When YOs4P12 [Im-3] is calculated with PBEsol, Reuss's bound at 300 K, the B_R (300 K, PBEsol) is 182.9 GPa. In the lab, it shows a bulk modulus of 189 GPa (synchrotron powder XRD in diamond anvil cell to 10 GPa).
We ran r²SCAN on Tl2TeO4 [C2/c] and found that its calculated E_g^dir is 2.39 eV.
When Sr2YSbO6 [R-3] is calculated with r²SCAN, the E_f is -2.94 eV per atom.
We ran r²SCAN on Sr3Ag2O6 [Pmmm] and found that its net spin moment is 0.00 Bohr magnetons per atom.
When LiTe2 [P-3m1] is calculated with r2SCAN, for the best-conducting or the mean polarisation, the first plasmon energy E_p (best-conducting or mean polarisation) is 4.72 eV.
When Th2Ru6C5 [P4/mbm] is calculated with r²SCAN, the E_f is -0.26 eV per atom.
When ZnTiF6 [Fm-3m] is calculated with r²SCAN, the net spin moment is 0.00 Bohr magnetons per atom.
When CsBi2ClF6 [C2/m] is calculated with r2SCAN+rVV10, the atomic volume is 17.7 Å³/atom.
When Sb2O3 [Pmn21] is calculated with r2SCAN+rVV10, the D_calc is 5.55 g/cm^3, the ΔE vs. competing phases is 24 meV per atom and the cohesive energy E_c is 4.25 eV per atom. Experiment gives Sb2O3 (phase not stated) a density of 5670 kg/m³ (293 K) and a cohesive energy of 4.14 eV per atom (heats of formation).
When Y2Pb2Sn [P4/mmm] is calculated with r²SCAN, the highest zone-centre vibrational wavenumber excluding the longitudinal-optical (LO) shift is 154 cm^-1, the minimum optical vibrational frequency is 30 cm^-1 and the frequency of Y vibrating in phase with its periodic images is 98 cm^-1.
We ran r²SCAN on Pd2ZnAl [P4/mmm] and found that its D_calc is 9.01 g/cm^3, its ΔE vs. competing phases is 23 meV per atom, its cohesive energy E_c is 4.05 eV per atom and its electronic DOS g(E_F) is 0.36 per eV per atom.
When NaHF2 [Pnnm] (gap: G0W0) is calculated with the Bethe-Salpeter equation (on r2SCAN's bands), the BSE binding energy of the lowest singlet exciton is 2.388 eV, the splitting between the lowest singlet and the lowest bright exciton is 189 meV, the energy spacing from the lowest singlet exciton (S_1) to the first nondark one is 189 meV, the total oscillator strength of the lowest bright exciton is 2.68 per nm³, the oscillator strength of the first bright exciton along its strongest polarization direction is 8.0 per nm³ and the E(S_1) − E(T_1) is 272.2 meV.
When LiMgPt2Sb2 [R3m] is calculated with r²SCAN, the net spin moment is 0.00 Bohr magnetons per atom.
We ran HSE on LiBO2 [Ima2] and found that its atomic volume is 7.7 Å³/atom. Measurements on LiBO2 (P21/c) find a volume of 9.26 Å³/atom (diffraction).
When CsAuSe [Cmcm] is calculated with r²SCAN, the E_f is -0.89 eV per atom.
When YCuSn [P63mc] is calculated with r²SCAN, the lowest principal resistivity ρ_min at room temperature (phonon scattering only) is 19.54 micro-ohm cm, the maximum-to-minimum directional resistivity ratio is 3.01, the phonon contribution to the resistivity at 77 K (Ziman formula, r2SCAN meta-GGA) is 4.24 micro-ohm cm, the phonon-limited temperature coefficient of resistivity α (r2SCAN, 300 K) is 0.356 % per K, the τ_Drude (300 K, r2SCAN) is 52.2 fs and the Drude plasma frequency calculated with r2SCAN is 1.93 eV.